Computed values

Crystal	Space group	System	Method	Remark	Result	experimental value
chalcopyrite ZGP	-	r2SCAN-optimized structure	G0W0@r2SCAN, plus r2SCAN's shift by spin-orbit coupling	-	calculated E$_{g}$ 1.98 eV	band gap 2.1 eV (single crystal, 300 K)
hexagonal La2O3	P-3m1	-	PBE	-	bulk modulus B 114 GPa	bulk modulus 102 GPa (powder, high-pressure X-ray diffraction)
rhombohedral chromium(III) bromide	-	-	RPBE	it relaxed far from the starting structure	unit-cell edge length a 6.581 angstrom; length of lattice vector c 23.311 angstrom	a = 6.26, c = 18.2 Å (hexagonal cell)
ilmenite cobalt metatitanate	-	-	BLYP	-	static dielectric constant 32.4	static permittivity 18.96 (powder, 0 K, capacitance at 1 kHz)
NaB3O5	P21/c	-	r2SCAN	-	unit-cell edge length a 8.921 angstrom; b 11.084 angstrom; length of lattice vector c 12.066 angstrom; crystallographic angle β 90.32 degrees	-
PbCu2O2	C2/c	on the r2SCAN structure	an optimally tuned hybrid with spin-orbit coupling	-	calculated lowest direct bandgap 1.84 eV	band gap 1.7 eV (powder, optical measurement)
HoAu2	I4/mmm	-	HSE06	-	unit-cell edge length a 3.703 angstrom; length of lattice vector c 8.980 angstrom	a = 3.676, c = 8.934 Å (CaC2 type)
cubic diamond (carbon)	-	-	MS2	without LO-TO splitting	highest optical phonon frequency at Γ 1366 cm^-1	highest zone-centre phonon 1332 cm⁻¹ (diamond, single crystal, Raman)